Task: estimate the r²SCAN+D3(BJ)-ATM result for RbRhS<sub>2</sub> [P-3m1, trigonal].
Answer: V/N 21.1 A^3/atom

Task: estimate the DFT-LDA result for MoIr<sub>2</sub>Al [P4/mmm, tetragonal] (cell parameters taken from MoNi<sub>2</sub>Al).
Answer: lowest zone-center optical phonon frequency (negative if imaginary) 153.7 cm⁻¹

Q: What does MACE-MPA-0 (machine-learned potential) give for Be<sub>3</sub>ZnS<sub>3</sub>Se [P3m1, trigonal]?
A: The enthalpy of formation is -0.89 eV atom⁻¹.

Q: What does r2SCAN meta-GGA give for ZrAuAl [F-43m, cubic]?
A: The enthalpy of formation is -0.67 eV atom⁻¹.

Task: estimate the HISS result for MnPbAl<sub>2</sub> [I4/mmm, tetragonal] (cell parameters taken from MnGaAl<sub>2</sub>) (remark: doubtful; without LO-TO splitting).
Answer: ω<sub>max</sub>(Γ) 318 cm⁻¹

Q: What does r2SCAN meta-GGA give for FeGeF<sub>6</sub> [R-3, rhombohedral]?
A: The crystallographic density D<sub>x</sub> is 4.142 g cm⁻³, the mean nearest-neighbour (NN) spacing is 1.837 Å, the lattice constant a is 5.007 Å, the cell parameter along the c axis is 13.43 Å and the average distance from the Ge site to its 6 nearest neighbors is 1.805 Å.

Task: estimate the r2SCAN meta-GGA result for ordered Cd<sub>0.75</sub>Hg<sub>0.25</sub>Se [P-43m, cubic].
Answer: maximum zone-centre phonon frequency ω<sub>max</sub> of the modelled cell 180.7 cm⁻¹ and E<sub>mix</sub> (ref. CdSe and HgSe, both F-43m) 3.444 meV/atom

Task: estimate the optB88-vdW result for TiWRu<sub>4</sub>Al<sub>2</sub> [P4/mmm, tetragonal].
Answer: V/N 14.2 A^3/atom

Q: What does r2SCAN meta-GGA give for In<sub>4</sub>Co<sub>4</sub>BiSb<sub>3</sub> [P-43m, cubic] (+1% strain applied along the [110] axis)?
A: The V/N is 19.9 A^3/atom.

Q: What does HSE06 hybrid DFT give for Ti<sub>3</sub>Pt<sub>4</sub> [I4/mmm, tetragonal] (+1.6% strain along the [100] axis, no transverse cell relaxation)?
A: The calculated electronic band gap is 0.00 eV.

Task: estimate the r²SCAN+rVV10 result for Pb<sub>4</sub>SnTe<sub>5</sub> [R-3m, rhombohedral] ((0001) biaxial strain, ε = -1%).
Answer: V/N 33.3 A^3/atom

Q: What does DFT (PBEsol) give for Mg2SiSe4 [I-42m]?
A: The bulk modulus K is 29 GPa.

Task: estimate the MGGAC result for BeCdZn<sub>2</sub>S<sub>4</sub> [R3m, rhombohedral].
Answer: harmonic mean of the directional hole effective masses 0.645 m_0

Task: estimate the PBEsol on HSE06 bands with spin–orbit coupling result for AlB3P4 [Cm].
Answer: electron mobility (directional average, 300 K) 462.6 cm²/Vs, average electron mobility in the strained plane at room temperature 514.1 cm²/Vs and electron mobility μ<sub>e</sub> normal to the strain plane at room temperature 359.7 cm²/Vs

Q: What does TPSSh give for Na2Mg2PSb [P4mm]?
A: The calculated E<sub>g</sub> (direct) is 1.513 eV.

Q: What does HSE06 hybrid DFT give for ZrRh2Pd [P4/mmm]?
A: The enthalpy of formation is -0.87 eV atom⁻¹.

Task: estimate the PET-OMat-S (machine-learned potential) result for NbPtSi<sub>2</sub> [P4/nmm, tetragonal].
Answer: V/N 15.6 A^3/atom

Task: estimate the TM result for Cs<sub>2</sub>PbSeSO<sub>8</sub> [R3m, rhombohedral].
Answer: V/N 16.9 A^3/atom

Q: What does r2SCAN meta-GGA give for BSi<sub>2</sub>P [I-42d, tetragonal] (P = 12 GPa)?
A: The V/N is 14.0 A^3/atom.

Task: estimate the HSE06 hybrid DFT result for Na<sub>2</sub>AcLaSe<sub>4</sub> [P2/m, monoclinic].
Answer: calculated E<sub>g</sub> (direct) 3.049 eV

Q: What does r2SCAN meta-GGA give for post-perovskite MgGeO3 [Cmcm] (+0.5% biaxial strain in the (100) plane)?
A: The E<sub>strained</sub> − E<sub>unstrained</sub> is 0.664 meV/atom and the avg. in-plane stress (+ = tension) is 2.314 GPa.

Q: What does r2SCAN meta-GGA give for Ni<sub>3</sub>Si [I4/mmm, tetragonal] (cell parameters taken from Ni<sub>3</sub>Ge)?
A: The density of states within about 0.2 eV of the Fermi energy is 0.675 states/eV per atom, the Fermi velocity averaged over the Fermi surface is 3.514 10⁵ m/s, the max. atomic spin moment m<sub>s</sub> is 0.000 Bohr magnetons, the directionally averaged bare plasma frequency is 5.164 eV, the ħω_p,ab is 4.265 eV and the ħω_p,c is 6.604 eV.

Task: estimate the r2SCAN meta-GGA result for Au<sub>3</sub>VSSe<sub>3</sub> [R3m, rhombohedral].
Answer: average electron effective mass 1.70 m_0

Task: estimate the r2SCAN meta-GGA result for Fr<sub>2</sub>NaGaCl<sub>5</sub>F [I4mm, tetragonal] ([110]–[001] shear strain: +1.8%).
Answer: lowest zone-center optical phonon frequency (negative if imaginary) 26.17 cm⁻¹, one-third of the trace of the high-frequency dielectric tensor 2.827 and polarization-averaged long-wavelength refractive index 1.681

In the lab, unstrained WSe2 (P63/mmc) shows a volume of 20.26 Å³/atom (diffraction).
Q: What does r²SCAN+D3(BJ) give for 2H-WSe<sub>2</sub> [P6<sub>3</sub>/mmc, hexagonal] (+3% strain applied along the [11-20] axis)?
A: The V/N is 20.9 A^3/atom.

Task: estimate the mBEEF result for ordered Ba<sub>0.5</sub>Sr<sub>0.5</sub>Mg<sub>2</sub> [F-43m, cubic].
Answer: V/N 32.7 A^3/atom

Task: estimate the DFT-LDA result for ZrVPb [I4/mmm, tetragonal] (cell parameters taken from ZrVSb).
Answer: density of states within about 0.2 eV of the Fermi energy 0.761 states/eV per atom

Task: estimate the r2SCAN meta-GGA result for BeCu2SiSe4 [I-42m].
Answer: V/N 19.7 A^3/atom

Task: estimate the MACE-MPA-0 (machine-learned potential) result for LuZr<sub>3</sub>N<sub>4</sub> [Cmmm, orthorhombic] (remark: without LO-TO splitting).
Answer: ω<sub>max</sub>(Γ) 520 cm⁻¹

Task: estimate the HISS+SOC result for Ca<sub>2</sub>IrB [R3m, rhombohedral].
Answer: density of states within about 0.2 eV of the Fermi energy 0.474 states/eV per atom

Q: What does SevenNet-0 (machine-learned potential) give for TbSF [P4/nmm]?
A: The enthalpy of formation is -3.01 eV atom⁻¹.

Q: What does SevenNet-l3i5 (machine-learned potential) give for AsPO<sub>4</sub> [Cmcm, orthorhombic]?
A: The lowest zone-center optical phonon frequency (negative if imaginary) is 22.29 cm⁻¹.